delafossite silver aluminate (R-3m) (+1.6% biaxial strain in the (10-10) plane) was studied in PET-OMAD-S (machine-learned potential), where its volume equals 11 Å³/atom. Experimentally, unstrained AgAlO2 (P63/mmc) has a volume of 11.09 Å³/atom (diffraction).
Within PET-OMat-S (machine-learned potential), tetragonal intermetallic Nb2Co2GaBi (I-42d) is found to have a volume of 17 Å³/atom.
rhombohedral strontium magnesium selenide SrMgSe2 (R-3m) (+1.5% biaxial strain in the (0001) plane) was studied in PET-OMat-S (machine-learned potential), where its volume equals 26 Å³/atom.
tetragonal calcium nickel ruthenium germanide CaNiRuGe2 (I-4m2) was studied in PBEsol, where its volume equals 17 Å³/atom.
hexagonal intermetallic Zr3In (P6_3/mmc) was studied in PBEsol, where its volume equals 22 Å³/atom. When Zr3In (Pm-3m) is measured, the volume is 22.18 Å³/atom (diffraction).
Within r2SCAN+SOC, tetragonal intermetallic Ta3Cr (P4/mmm) (-2% biaxial strain in the (100) plane) is found to have a volume of 16 Å³/atom.
Within LDA, Cu3Au-type Ni3Sn is found to have a volume of 12 Å³/atom. Experimentally, it has a volume of 13.03 Å³/atom (diffraction).
Within HSE06, cubic platinum indium gallium germanide Pt4InGa3Ge4 (P-43m) is found to have a volume of 18 Å³/atom.
rhombohedral sodium lanthanum selenide NaLaSe2 (R-3m) was studied in r2SCAN+D3(BJ), where its volume equals 28 Å³/atom.
Within HSE06, monoclinic Mg5ZnS2Te4 (Cm) is found to have a volume of 29 Å³/atom.
monoclinic Cd4Zn2Se5Te (Cm) was studied in HSE06, where its volume equals 28 Å³/atom.
Within SevenNet-0 (machine-learned potential), MgCdZn2O4 (P-42m) is found to have a volume of 13 Å³/atom.
monoclinic magnesium zinc oxide MgZnO2 (C2/m) (-2% uniaxial strain along [010]) was studied in rigid-ion Morse (force field), where its volume equals 9 Å³/atom.
zinc-blende SiGe (at 3 GPa) was studied in r2SCAN, where its volume equals 21 Å³/atom.
Within r2SCAN, rhombohedral CdS (cadmium sulfide) (R3m) is found to have a volume of 25 Å³/atom. Experiment gives CdS (F-43m) a volume of 24.81 Å³/atom (diffraction).
cubic CTe2 (carbon ditelluride) (Pa-3) was studied in HSE06+D3(BJ), where its volume equals 33 Å³/atom.